DFT results

At the r2SCAN+rVV10 level, NbO2F [Cc, no. 9] shows a calculated Eg^dir of 2.87 eV. In the lab, NbO2F (alloy, Pm-3m) shows a band gap of 3.2 eV.

According to DFT-HSE06, SiB3N3H4 [Cm, no. 8] has a calculated Eg^dir of 5.94 eV.

At the r2SCAN+rVV10 level, Bi2BrCl7 [P1] shows a calculated Eg^dir of 2.14 eV.

According to DFT-HSE06, La2ThO4F2 [P-3m1, no. 164] has a calculated Eg^dir of 6.08 eV.

At the DFT-HSE06 level, Pr3CBr5 [P-1, no. 2] (remark: 4f levels left out) shows a calculated Eg^dir of 0.93 eV.

At the DFT-HSE06 level, ZrP2O6 [R-3, no. 148] shows a calculated Eg^dir of 5.83 eV.

At the DFT-HSE06 level, Rb2ZnTe3 [C2/m, no. 12] shows a calculated Eg^dir of 1.83 eV.

According to DFT-HSE06, C1b MgAgAs has a calculated Eg^dir of 0.20 eV.

According to DFT-HSE06, KBaP [Pnma] has a calculated Eg^dir of 1.69 eV.

According to r2SCANh, Zn4Ge3Mo3O16 [Pmc21] has a calculated Eg^dir of 2.91 eV and a density ρ of 6.18 g/cm³.

According to DFT-HSE06, Cu3TeS3Br [R3m, no. 160] has a calculated Eg^dir of 2.09 eV, a density ρ of 4.86 g/cm³ and a decomposition energy ΔEd (compound minus competing phases) of 6 meV atom⁻¹.

At the DFT-r2SCAN level, LuYSc2O6 [Pmc21] shows a calculated Eg^dir of 5.14 eV.